{"compound": "La₂AgCu₃", "space_group": "Pmm2, No. 25", "method": "PBEsol", "vL (polycrystal) [km s⁻¹]": 3.583, "polycrystalline shear wave velocity [km s⁻¹]": 1.588, "θD from elastic constants [K]": 193.8}
{"compound": "RbLiSO₄", "space_group": "F-43m, No. 216", "method": "HSE06", "formation energy [eV/atom]": -2.03}
{"compound": "BaSrCu", "space_group": "I4mm", "method": "HSE06", "computed E_gap [eV]": 0.00}
{"compound": "AlCl₃", "space_group": "R-3, No. 148", "system": "at a pressure of 6 GPa", "method": "vdW-DF2", "remark": "without LO-TO splitting", "ω_max(Γ) [cm⁻¹]": 431}
{"compound": "CuGe₂Te₃", "space_group": "Imm2, No. 44", "method": "r²SCAN", "compression modulus [GPa]": 47}
{"compound": "Ca2CuO3", "space_group": "Immm", "system": "+0.5% uniaxial strain along [001]", "measured": "unstrained Ca2CuO3 (Immm): volume 12.56 Å³/atom (diffraction)", "method": "PET-MAD-S 1.6 (machine-learned potential)", "volume [Å3/atom]": 12.4}
{"compound": "LaTlOSe₂", "space_group": "Aem2, No. 39", "system": "at the lattice parameters of LaInOSe₂", "method": "PBEsol", "average nearest-neighbor distance [Å]": 2.512, "⟨d⟩ from the Tl site to its 6 NNs [Å]": 2.815}
{"compound": "Rb₄HCl₂Br", "space_group": "P2/m, No. 10", "system": "at the lattice parameters of Cs₄HCl₂Br", "method": "PBEsol0", "computed minimum direct band gap [eV]": 4.756}